DFT results

## Na2ZrAs2 [P-3m1]
DFT-HSE06 results
calculated energy gap: 0.39 eV

## ordered Cs0.25Rb0.75CaAs0.5Sb0.5 [I4mm]
DFT-r2SCAN results
atomic volume: 38.7 Å³/atom

## Y5RuAl4 [P4/mmm]
AM05 results
N(E) within ~0.2 eV of EF: 0.373 states/eV per atom

## TiSe [P-6m2]
DFT (LDA) results
atomic volume: 16.2 Å³/atom
experimental value: TiSe (P63/mmc): volume = 17.06 Å³/atom (diffraction)

## ordered InSe0.5S0.5 [P2/m]
SevenNet-0+D3(BJ) (machine-learned potential) results
K0: 35 GPa

## Al2Ti4O11 [P-1]
rVV10 results
direction-averaged hole mass mh (harmonic mean): 4.160 m₀
G_Hill: 27.22 GPa
Hill-averaged Young's modulus: 67.52 GPa
Hill-averaged Poisson ratio: 0.240

## AgCd2GaSe4 [I-42m]
DFT-PBEsol results
minimum optical phonon frequency ω_min at the Γ point (imaginary modes negative): 32.80 cm⁻¹

## InGa5PAs5 [Pmm2]
DFT-PBEsol results
remark: without LO-TO splitting
highest-frequency Γ mode without LO–TO splitting: 343 cm⁻¹

## Mo2RuNi [P4/mmm]
PBEsol+DMFT results
highest long-lived on-site d-electron moment in the paramagnetic (PM) phase: 0.075 Bohr magnetons
maximum short-time (τ = 0) d-shell moment: 1.757 Bohr magnetons
mass enhancement m*/m: 1.185

## Zr2CO [R-3m]
DFT-PBEsol results
elastic-constant Debye temperature TD: 596.0 K

## FrCs3Br4 [Cmmm]
DFT-HSE06 results
calculated energy gap: 5.29 eV

## CuSe2O5 [C2/c]
SevenNet-0+D3(BJ) (machine-learned potential) results
remark: not the ground state
atomic volume: 13.5 Å³/atom
experimental value: volume = 13.97 Å³/atom (292 K, diffraction)